Simulation summary

Compound & Symmetry & Case & Theory & Remark & Result & observed \\
\hline
MgZn2Se3 & Imm2 & uniaxially strained by +1.5% along [001] & PET-OMat-S (machine-learned potential) & - & energy relative to the unstrained cell 0.704 meV/atom; uniaxial stress, positive in tension 0.624 GPa & - \\
LiBiO2 & I4_1/amd & - & SevenNet-0+D3(BJ) (machine-learned potential) & without LO-TO splitting & highest zone-center phonon frequency 317 cm⁻¹ & - \\
Fe5Pt3Ni2 & P4/mmm & at 5 GPa & PBEsol & - & change in volume -2.134 % & - \\
Y2Zn17 & R-3m & - & PBEsol & - & volume 15.2 Å³ per atom & volume = 16.07 Å³/atom (diffraction) \\
SnGe2Te3 & Cm & (100) plane strained biaxially by -3% & PET-OMat-S (machine-learned potential) & - & energy relative to the unstrained cell 16.48 meV/atom; mean in-plane stress, positive in tension -3.082 GPa & - \\
HfTa2Nb2C5 & Imm2 & (001) plane strained biaxially by +2% & PBE & - & volume 11.8 Å³ per atom & - \\
Pt3NiGe2Si2 & Pm & (001) plane strained biaxially by -3% & PET-OMat-S (machine-learned potential) & - & volume 14.9 Å³ per atom & - \\
TaC & Fm-3m & in the ZrC lattice & LDA & - & density of states within about 0.2 eV of the Fermi level 0.368 states/eV per atom; mean Fermi velocity 8.539 10⁵ m/s & - \\
RuCu4 & R-3m & - & PET-OMat-S (machine-learned potential) & - & formation energy 0.12 eV per atom & - \\
Fe3CoNi8 & Pmmm & - & PW91 & - & density of states within about 0.4 eV of the Fermi level 0.746 states/eV per atom; spin polarisation near the Fermi level -55.19 %; largest spin moment on one atom 2.926 μB & - \\
YAlN2 & P3m1 & - & PBEsol & - & bulk modulus 140 GPa & - \\
wurtzite InAs & - & - & LDA & doubtful & elastic constant C44 21.99 GPa; Poisson's ratio (Hill average) 0.313; Vickers hardness (empirical estimate) 3.862 GPa; longitudinal speed of sound in a polycrystal 4.076 km/s; transverse speed of sound in a polycrystal 2.125 km/s; elastic Debye temperature 233.6 K & InAs (F-43m): Poisson's ratio = 0.3, Knoop hardness = 381 kgf/mm² (300 K), longitudinal speed of sound = 4.2 km/s, transverse speed of sound = 2.35 km/s; InAs (zinc blende, F-43m): Debye temperature = 247 K \\